DFT results

Calculations on Y4In3GaSe2 (space group Pm) with PBEsol yield a V/N of 24.0 Å3/atom.
Calculations on A15 V3Sn (space group Pm-3n) (+0.5% biaxial strain in the (001) plane) with LDA yield a V/N of 14.4 Å3/atom. As measured, unstrained V3Sn (Pm-3n) has a volume of 15.35 Å³/atom (diffraction).
With PBEsol, we obtain for Rb2CdF2I2 (space group I4/mmm) a static ε$_r$ of 8.4.
With BLYP, we obtain for Ta$_2$CrRu (space group P4/mmm) (remark: without LO-TO splitting) a maximum zone-center phonon frequency (no LO-TO splitting) of 273 1/cm.
With HSE06, we obtain for Sc$_2$AsSe (space group C2/m) a V/N of 20.2 Å3/atom.
With r²SCAN, we obtain for NaYO$_2$ (sodium yttrium oxide) (space group P6$_3$/mmc) (+2% [11$\bar{2}$0] uniaxial strain, lateral dimensions fixed) an average nearest-neighbor distance of 2.346 angstrom, a distance from oxygen to the closest atom in its first coordination shell of 2.283 angstrom and a maximum first-shell bond length around oxygen of 2.596 angstrom.
Calculations on Au$_2$HgGeS$_2$Te$_2$ (space group Fmm2) with WC yield a V/N of 26.4 Å3/atom.
With r²SCAN, we obtain for MgPbSeS (space group I4$_1$md) (remark: without LO-TO splitting) a maximum zone-center phonon frequency (no LO-TO splitting) of 287 1/cm.